With r²SCAN+rVV10, we obtain for Co6TaTi5 [Cmmm, orthorhombic] (remark: doubtful: it includes the strain energy of another functional's geometry) a formation energy of -0.39 eV/atom.
Calculations on B2Ba2CaS3Se3 [P1, triclinic] with r²SCAN-L (remark: doubtful: it includes the strain energy of another functional's geometry) yield a formation energy of -1.44 eV/atom.
Calculations on HgSe2Te2Zn3 [R3m, rhombohedral] with r²SCAN yield a formation energy of -0.53 eV/atom.
With r²SCAN, we obtain for Ag5Se [P-62m, hexagonal] a formation energy of 0.01 eV/atom.
With HSE06+D3(BJ), we obtain for AuN2Te [P-1, triclinic] a formation energy of 0.07 eV/atom.
With rev-vdW-DF2, we obtain for a 2D sheet of ordered SnS1.5Se0.5 [Cm, monoclinic] (1-layer) a formation energy of -0.39 eV/atom.
With DFT-LDA, we obtain for Hf2S10SnZr2 [C2/m, monoclinic] (remark: doubtful: it includes the strain energy of another functional's geometry) a formation energy of -1.53 eV/atom.
Experimentally, Mg2Si (Fm-3m) has a formation enthalpy of -67 kJ/mol. Calculations on antifluorite Mg2Si with r²SCAN yield a formation energy of -0.20 eV/atom.
With DFT-LDA, we obtain for Sr2CaI6 [C2/m] (remark: doubtful: it includes the strain energy of another functional's geometry) a formation energy of -2.02 eV/atom.
With SevenNet-l3i5 (machine-learned potential), we obtain for Ge2PdSr2 [C2/m, monoclinic] a formation energy of -0.68 eV/atom.
With BEEF-vdW, we obtain for Co5IrRu4 [P3m1, trigonal] a formation energy of 0.08 eV/atom.
Calculations on BaSr2TaN3 [Amm2] with PET-MAD-S 1.6+D3(BJ) (machine-learned potential) yield a formation energy of -1.11 eV/atom.
Calculations on CdSn5Te6 [C2/m, monoclinic] with DFT-LDA (remark: doubtful: it includes the strain energy of another functional's geometry) yield a formation energy of -0.24 eV/atom.
With r²SCAN, we obtain for Cd3Hg4STe6 [Cm] a formation energy of -0.36 eV/atom.
With HSE, we obtain for BaGaPtSn2 [I4mm, tetragonal] a formation energy of -0.77 eV/atom.
Calculations on Ba2O6ScTi [Fm-3m, cubic] with GGA-PBEsol yield a formation energy of -3.08 eV/atom.